Compound	Symmetry	Case	Theory	Remark	Result	measured
FeNi	Pm-3m, cubic	-	RPBE	-	density of states within about 0.2 eV of the Fermi level 1.604 states/eV per atom; mean Fermi velocity 2.478 10⁵ m/s; spin polarisation near the Fermi level -80.31 %; largest spin moment on one atom 2.855 μB	FeNi (alloy, Fm-3m): ordered moment 2.6 μB (for Fe, neutron diffuse scattering)
wurtzite SiGe	P63mc	-4.5% uniaxial strain along [11-20], other dimensions held	Tersoff (force field)	-	energy relative to the unstrained cell 23.10 meV/atom; uniaxial stress, positive in tension -7.824 GPa	-
ordered AlP0.5Sb0.5	P3m1, trigonal	-	DFT (r2SCAN)	-	lowest optical phonon at the zone centre (negative if imaginary) 76.41 cm⁻¹	-
Zn3Rb2GeAs4	C222, orthorhombic	(001) plane strained biaxially by +2%	DFT-PBEsol	doubtful	density of states within about 0.2 eV of the Fermi level 0.118 states/eV per atom	-
Al8Cu4Y	I4/mmm, tetragonal	-	DFT-PBE	-	volume 15.4 Å³/atom	-
Pb2Si3C3Sn2	R3m	-	rVV10	doubtful: it includes the strain energy of another functional's geometry	formation energy 0.42 eV/atom	-
NiRu3Si8	Pmmm, orthorhombic	-	DFT-PBE	-	density of states within about 0.4 eV of the Fermi level 0.416 states/eV per atom	-
rhombohedral CsGeCl3	R3m, rhombohedral	-	DFT-PBE	doubtful	mean electronic relative permittivity 3.699; long-wavelength refractive index (mean over directions) 1.923	-
LiAlO2	P63/mmc	-	DFT (r2SCAN)	-	formation energy -2.73 eV/atom	LiAlO2 (P41212): formation enthalpy -1190 kJ/mol (298 K, Kubaschewski's thermochemical tables)
3R-AlCuO2	-	-	rigid-ion Morse (force field)	-	volume 9.8 Å³/atom	volume 10.04 Å³/atom (diffraction)
Ta2O5	Pmm2, orthorhombic	+2.25% shear, axes [001] and [100]	DFT (r2SCAN)	-	mean electron effective mass 0.59 m_e	-
ordered In0.5Ga0.5Te	P6_3mc, hexagonal	-	SevenNet-l3i5+D3(BJ) (machine-learned potential)	without LO-TO splitting	highest zone-center phonon frequency 229 cm-1	-